Simulation summary

ScHfI6 (P-31m) was studied in r²SCAN+rVV10, where its volume equals 38.4 A^3/atom.
Li<sub>2</sub>RhAs (F-43m) was studied in PBE, where its calculated band gap E<sub>g</sub> equals 0.00 eV.
Cs2TiAs2 (Ibam) was studied in HSE06, where its calculated band gap E<sub>g</sub> equals 0.85 eV.
Tl5Se2Cl (I4/mcm) was studied in r²SCAN+rVV10, where its magnetic moment equals 0.00 μB per atom.
Cs<sub>2</sub>LiAlCl<sub>6</sub> (Fm-3m) was studied in HSE06, where its formation energy from the elements equals -1.93 eV/atom.
Within r²SCAN, ZrTeI (P3m1) is found to have an RMS Fermi velocity v<sub>F</sub>,rms of 4.69 10⁵ m/s and a r2SCAN Drude plasma frequency averaged in the layer plane of 4.27 eV.
LiEr<sub>3</sub>SiS<sub>7</sub> (P6<sub>3</sub>) was studied in r²SCAN+rVV10, for one domain at 0 K, where its magnitude of the longitudinal piezoelectric coefficient d<sub>33</sub> along c equals 77.7 pC/N.
Hg<sub>3</sub>Ga<sub>2</sub>Te<sub>5</sub>Br<sub>2</sub> (Amm2) was studied in r²SCAN+rVV10, where its ρ equals 6.51 g cm⁻³ and its cohesive energy equals 2.38 eV/atom.
Within r²SCAN, Ti<sub>2</sub>NbW<sub>3</sub>O<sub>7</sub> (P4mm) is found to have a formation energy from the elements of -1.98 eV/atom.
Sr<sub>2</sub>Au<sub>2</sub>GeSi (P-6m2) was studied in PBEsol, where its phonon-limited resistivity along the most conductive direction at 300 K equals 22.87 micro-ohm cm, its resistivity anisotropy ρ<sub>max</sub>/ρ<sub>min</sub> equals 3.51, its electron-phonon resistivity at 77 K in the Ziman approximation equals 5.96 micro-ohm cm, its phonon-limited temperature coefficient of resistivity α (300 K) equals 0.35 % per K, its electron momentum relaxation time at 300 K (Drude model) equals 7.2 fs and its DFT-PBEsol intraband plasma frequency equals 4.74 eV.
CuS (F-43m) (wavelength: 1240, thickness: 200) was studied in r²SCAN, where its lowest plasma energy E<sub>p</sub> over electric-field directions equals 5.86 eV, its intermediate principal plasma energy normalized to the largest equals 1, its width of the transparency window above the lowest plasmon equals 0.08 eV, its R at 1240 nm equals 94 %, its localised surface plasmon Q factor (−ε<sub>1</sub>/ε<sub>2</sub>) for 1240 nm light equals 5.21 and its perceptual lightness L* equals 90.
Within r²SCAN+U, layered Li2MnO3 (C2/m) is found to have a volume of 8.2 A^3/atom. In experiments on it, the volume is 8.32 Å³/atom (diffraction).
RuP<sub>3</sub> (Pnma) was studied in r²SCAN, from the Fermi surface, where its average Drude plasma frequency equals 2.19 eV.
Within r²SCAN, Sr4Ni2Ge (P-3m1) is found to have a ρ of 3.76 g cm⁻³ and a cohesive energy of 3.14 eV/atom.
Within r²SCAN, Pt3HgTl2 (P6/mmm) is found to have a magnetic moment of 0.00 μB per atom.
Within r²SCAN, Rb<sub>3</sub>TaO<sub>4</sub> (Pmmn) is found to have a calculated band gap E<sub>g</sub> of 4.08 eV.